Y2Ni2O7 (Fd-3m) / r2SCAN+U / B/G 1.77 / compressional wave velocity 7.95 km/s / v$_t$ 4.52 km/s / average speed of sound 5.02 km/s / Debye characteristic temperature 678 K / κ$_{min}$ 1.9 W/m·K
cubic Dy$_2$O$_3$ / r2SCAN meta-GGA / B/G 2.31 / compressional wave velocity 5.44 km/s / v$_t$ 2.85 km/s / average speed of sound 3.19 km/s / Debye characteristic temperature 386 K / κ$_{min}$ 1.0 W/m·K [experiment: longitudinal speed of sound 5.382 km/s (Mn2O3 type, polycrystal, 298 K, resonance), transverse speed of sound 2.809 km/s (Mn2O3 type, polycrystal, 298 K, resonance), Debye temperature 377.9 K (Mn2O3 type, polycrystal, 298 K, from elastic constants)]
N$_6$TaY$_3$Zr$_2$ (C2/m) / r2SCAN meta-GGA (remark: metallic, and in good metals electrons carry most of the heat) / B/G 1.43 / compressional wave velocity 7.54 km/s / v$_t$ 4.54 km/s / average speed of sound 5.02 km/s / Debye characteristic temperature 639 K / κ$_{min}$ 1.7 W/m·K
Ga$_3$Ir$_2$Mg$_2$ (C2/m) / r2SCAN meta-GGA (remark: metallic, and in good metals electrons carry most of the heat) / B/G 2.19 / compressional wave velocity 4.28 km/s / v$_t$ 2.28 km/s / average speed of sound 2.55 km/s / Debye characteristic temperature 296 K / κ$_{min}$ 0.75 W/m·K
InSn$_2$Te$_3$ (Immm) / r2SCAN+rVV10 (remark: metallic, and in good metals electrons carry most of the heat) / B/G 2.14 / compressional wave velocity 3.38 km/s / v$_t$ 1.81 km/s / average speed of sound 2.03 km/s / Debye characteristic temperature 192 K / κ$_{min}$ 0.40 W/m·K
TiMn2Ga4 (I4/mmm) / r2SCAN meta-GGA (remark: metallic, and in good metals electrons carry most of the heat) / B/G 1.42 / compressional wave velocity 5.03 km/s / v$_t$ 3.03 km/s / average speed of sound 3.35 km/s / Debye characteristic temperature 407 K / κ$_{min}$ 1.0 W/m·K
Mg$_3$Rh$_2$ (I4/mmm) / r2SCAN meta-GGA (remark: metallic, and in good metals electrons carry most of the heat) / B/G 1.80 / compressional wave velocity 5.12 km/s / v$_t$ 2.89 km/s / average speed of sound 3.21 km/s / Debye characteristic temperature 380 K / κ$_{min}$ 0.96 W/m·K
Ag$_3$Al$_5$ (C2/m) / r2SCAN meta-GGA (remark: metallic, and in good metals electrons carry most of the heat) / B/G 3.23 / compressional wave velocity 4.88 km/s / v$_t$ 2.28 km/s / average speed of sound 2.57 km/s / Debye characteristic temperature 301 K / κ$_{min}$ 0.81 W/m·K
Ni$_2$SSe$_2$Ta (P2$_1$/m) / r2SCAN+rVV10 (remark: metallic, and in good metals electrons carry most of the heat) / B/G 1.85 / compressional wave velocity 3.28 km/s / v$_t$ 1.84 km/s / average speed of sound 2.05 km/s / Debye characteristic temperature 230 K / κ$_{min}$ 0.55 W/m·K
La2SbO5F (P21/c) / r2SCAN meta-GGA / B/G 2.49 / compressional wave velocity 5.73 km/s / v$_t$ 2.93 km/s / average speed of sound 3.28 km/s / Debye characteristic temperature 410 K / κ$_{min}$ 1.1 W/m·K
MoPd$_3$ (R$\bar{3}$m) / r2SCAN meta-GGA (remark: metallic, and in good metals electrons carry most of the heat) / B/G 3.81 / compressional wave velocity 4.93 km/s / v$_t$ 2.17 km/s / average speed of sound 2.45 km/s / Debye characteristic temperature 296 K / κ$_{min}$ 0.85 W/m·K
Tm6FeSb2 (P-62m) / r2SCAN+rVV10 (remark: metallic, and in good metals electrons carry most of the heat) / B/G 1.65 / compressional wave velocity 3.60 km/s / v$_t$ 2.09 km/s / average speed of sound 2.32 km/s / Debye characteristic temperature 235 K / κ$_{min}$ 0.50 W/m·K
UNi2 (P63/mmc) / r2SCAN meta-GGA (remark: metallic, and in good metals electrons carry most of the heat) / B/G 2.49 / compressional wave velocity 4.05 km/s / v$_t$ 2.07 km/s / average speed of sound 2.32 km/s / Debye characteristic temperature 285 K / κ$_{min}$ 0.77 W/m·K
Au$_6$NiZn (P4/mmm) / r2SCAN meta-GGA (remark: metallic, and in good metals electrons carry most of the heat) / B/G 5.76 / compressional wave velocity 3.38 km/s / v$_t$ 1.27 km/s / average speed of sound 1.44 km/s / Debye characteristic temperature 169 K / κ$_{min}$ 0.51 W/m·K
In$_2$Te$_3$ (I4$_1$md) / r2SCAN+rVV10 / B/G 2.06 / compressional wave velocity 2.23 km/s / v$_t$ 1.21 km/s / average speed of sound 1.35 km/s / Debye characteristic temperature 117 K / κ$_{min}$ 0.22 W/m·K [experiment: In2Te3 (F-43m): longitudinal speed of sound 2.56 km/s, Debye temperature 159 K (from elastic constants, from sound velocity)]
Sc2GaSi (P21/m) / r2SCAN meta-GGA (remark: metallic, and in good metals electrons carry most of the heat) / B/G 1.40 / compressional wave velocity 6.71 km/s / v$_t$ 4.06 km/s / average speed of sound 4.48 km/s / Debye characteristic temperature 500 K / κ$_{min}$ 1.2 W/m·K
CuInSe$_2$ (P3m1) / r2SCAN+rVV10 / B/G 3.30 / compressional wave velocity 3.83 km/s / v$_t$ 1.78 km/s / average speed of sound 2.00 km/s / Debye characteristic temperature 206 K / κ$_{min}$ 0.49 W/m·K [experiment: CuInSe2 (I-42d): mean speed of sound 2.229 km/s (polycrystal, 295 K, ultrasonic pulse-echo), Debye temperature 222 K (calorimetric, low-temperature heat capacity); CuInSe2 (diamond-like, I-42d): longitudinal speed of sound 3.77 km/s (literature experiment), transverse speed of sound 2.1 km/s (literature experiment)]
AgAl$_2$Se$_4$ (I$\bar{4}$) / r2SCAN+rVV10 (remark: metallic, and in good metals electrons carry most of the heat) / B/G 4.39 / compressional wave velocity 3.24 km/s / v$_t$ 1.35 km/s / average speed of sound 1.53 km/s / Debye characteristic temperature 156 K / κ$_{min}$ 0.39 W/m·K
CrN (I4/m) / r2SCAN meta-GGA (remark: metallic, and in good metals electrons carry most of the heat) / B/G 2.63 / compressional wave velocity 5.36 km/s / v$_t$ 2.70 km/s / average speed of sound 3.02 km/s / Debye characteristic temperature 394 K / κ$_{min}$ 1.1 W/m·K
Zr2Co3Si (P63/mmc) / r2SCAN meta-GGA (remark: metallic, and in good metals electrons carry most of the heat) / B/G 2.12 / compressional wave velocity 6.36 km/s / v$_t$ 3.42 km/s / average speed of sound 3.82 km/s / Debye characteristic temperature 476 K / κ$_{min}$ 1.3 W/m·K
In$_5$IrSr (P4/mmm) / r2SCAN meta-GGA (remark: metallic, and in good metals electrons carry most of the heat) / B/G 1.67 / compressional wave velocity 3.69 km/s / v$_t$ 2.13 km/s / average speed of sound 2.36 km/s / Debye characteristic temperature 242 K / κ$_{min}$ 0.52 W/m·K
C4H16Fe3N4Se4 (C2/c) / r2SCAN+rVV10 / B/G 1.85 / compressional wave velocity 3.56 km/s / v$_t$ 2.00 km/s / average speed of sound 2.22 km/s / Debye characteristic temperature 301 K / κ$_{min}$ 0.87 W/m·K
Ni$_2$S$_4$Sr (P2$_1$/m) / r2SCAN meta-GGA / B/G 2.16 / compressional wave velocity 4.86 km/s / v$_t$ 2.60 km/s / average speed of sound 2.90 km/s / Debye characteristic temperature 323 K / κ$_{min}$ 0.78 W/m·K
Al$_{12}$Mn (Im$\bar{3}$) / r2SCAN meta-GGA (remark: metallic, and in good metals electrons carry most of the heat) / B/G 1.26 / compressional wave velocity 7.45 km/s / v$_t$ 4.63 km/s / average speed of sound 5.10 km/s / Debye characteristic temperature 604 K / κ$_{min}$ 1.5 W/m·K